Simulation summary

crystal, space group, system, theory, remark, result, measured
BeHgZnS₃, "Imm2, #44", "(100) in-plane biaxial strain of +1.5%, no out-of-plane cell relaxation", DFT-r2SCAN, -, lowest optical phonon at the zone centre (negative if imaginary) 33.36 cm⁻¹; mean electronic relative permittivity 6.295; long-wavelength refractive index (mean over directions) 2.509, -
CoPdNi₄, "Cmmm, #65", +1.5% biaxial strain parallel to (001), PBEsol+DMFT, -, calculated band gap 0.0 eV, -
ZrNb₂CN₂, "Imm2, #44", -, r2SCAN+rVV10, -, formation energy -1.3 eV per atom, -
BaMg, "Pmma, #51", -, AM05, -, volume 40 Å³ per atom, -
CuHg2GaTeSe2S, P1, -, DFT-PBEsol, -, transverse speed of sound in a polycrystal 1.685 km/s; elastic Debye temperature 192.0 K, -
SrHOBr, "P6₃mc, #186", -, SCAN+rVV10, -, hole mass (harmonic mean over directions) 1.336 m_e, -
InSBr, Pmn21, -, HISS, -, calculated band gap 3.2 eV, -
MgMoPd₆, "P4/mmm, #123", -, DFT-r2SCAN, -, density 10.51 g/cm³; mean distance to the nearest neighbour 2.732 Å; lattice constant a 3.905 Å; lattice constant c 7.866 Å; mean distance from the Mo site to its 12 nearest neighbours 2.735 Å, -
ZrVC, "C2/m, #12", -, DFT-PBEsol, without LO-TO splitting, highest zone-center phonon frequency 693 cm⁻¹, -
β-CoGa, -, -, PBEsol+DMFT, -, largest lasting moment of a d shell in the paramagnet 0.221 μB; largest instantaneous moment of a d shell 1.371 μB; mass enhancement of the quasiparticles 1.489, -
Na₂LiSb, "F4̄3m, #216", -, DFT-r2SCAN, -, hole mass (harmonic mean over directions) 0.303 m_e, -
VB₂, "R3̄m, #166", lattice parameters set to CrB₂ values, HSE12s+SOC, -, calculated band gap 0.0 eV, "unstrained VB2 (P6/mmm): band gap 0 eV (a metal, no gap)"
MgInGa₄S₈, "F4̄3m, #216", uniaxial strain ∥ [111]: -3%, CHGNet 0.3.0 (machine-learned potential), -, lowest optical phonon at the zone centre (negative if imaginary) -25.46 cm⁻¹, -
GaAlNAs, "P222₁, #17", -2% biaxial strain parallel to (010), N12-SX, -, calculated band gap 0.0 eV, -
rhombohedral LaAlO₃, "R3̄c, #167", +2.4% biaxial strain parallel to (101̄0), PET-MAD-S 1.6 (machine-learned potential), -, mean lattice thermal conductivity at 300 K 7.489 W/(m K); lattice thermal conductivity across the c axis at 300 K 6.962 W/(m K); lattice thermal conductivity along the c axis at 300 K 8.543 W/(m K); mean lattice thermal conductivity at 300 K with a single isotope of each element 7.493 W/(m K), "unstrained LaAlO3 (R-3c): thermal conductivity 0.32 W/(cm K), or 32 W/(m K) (single crystal, substrate at superconducting YBCO bolometer operating temperature)"
Sc2AlTl, Fm-3m, -, DFT-r2SCAN, -, lowest optical phonon at the zone centre (negative if imaginary) 138.2 cm⁻¹, -
CuAgHgSnS₄, "I4̄, #82", -, vdW-DF3-opt1, -, energy of mixing from Cu2HgSnS4 and Ag2HgSnS4 in the I-42m structure -3.794 meV/atom, -
rock-salt SnSe, -, -, DFT (LDA), -, volume 26 Å³ per atom, volume 27.27 Å³/atom (diffraction)
MnTeF, P3m1, on the lattice of MnSeF, rVV10, -, density of states within about 0.2 eV of the Fermi level 0.359 states/eV per atom; mean Fermi velocity 4.240 10⁵ m/s; spin polarisation near the Fermi level 57.92 %; largest spin moment on one atom 3.775 μB, -
TiCr5, C2/m, -, r2SCAN+rVV10, -, density of states within about 0.2 eV of the Fermi level 0.620 states/eV per atom, -
PtS, P42/mmc, -1% uniaxial strain along [100], DFT-HSE06, -, calculated band gap 1.6 eV, "unstrained PtS (tetragonal, B17, P42/mmc): optical gap 0.8 eV (polycrystal)"
BaCdPt₂In, "F222, #22", -, HSEsol, -, lowest optical phonon at the zone centre (negative if imaginary) 74.30 cm⁻¹, -
Ti₃NbAl₂N₂, "P3m1, #156", -, DFT-r2SCAN, -, resistivity at 300 K 27 μΩ cm, -
Ir₄PdAuZn₆, "I4/mmm, #139", -, DFT-PBEsol, without LO-TO splitting, highest zone-center phonon frequency 240 cm⁻¹, -
Cu₂IrAg, "P4/mmm, #123", -, HSE03, -, volume 14 Å³ per atom, -
MnTiF₆, "Fm3̄m, #225", -, AM05, -, largest spin moment on one atom 4.538 μB, -
MgLaCuZn, "F4̄3m, #216", -, DFT-HSE06, doubtful: it includes the strain energy of another functional's geometry, formation energy -0.3 eV per atom, -
LaLu₂Cu, "P4mm, #99", -, DFT-PBEsol, -, volume 25 Å³ per atom, -
MgV₂S₆, "C2/m, #12", +1.5% biaxial strain parallel to (001), PET-OMAD-S (machine-learned potential), -, volume 23 Å³ per atom, -
TaNb₃N₄, "Cmm2, #35", -, SevenNet-l3i5 (machine-learned potential), -, volume 11 Å³ per atom, -
K₆H₄IBr, "C2/m, #12", -, DFT-HSE06, -, calculated smallest direct gap 4.685 eV; shear modulus (Hill average) 7.80 GPa; Young's modulus (Hill average) 19.33 GPa; Poisson's ratio (Hill average) 0.240; longitudinal speed of sound in a polycrystal 3.282 km/s; transverse speed of sound in a polycrystal 1.920 km/s, -
La₂NiSb, "Amm2, #38", -, OFR2, -, density of states within about 0.2 eV of the Fermi level 0.944 states/eV per atom; mean Fermi velocity 2.096 10⁵ m/s, -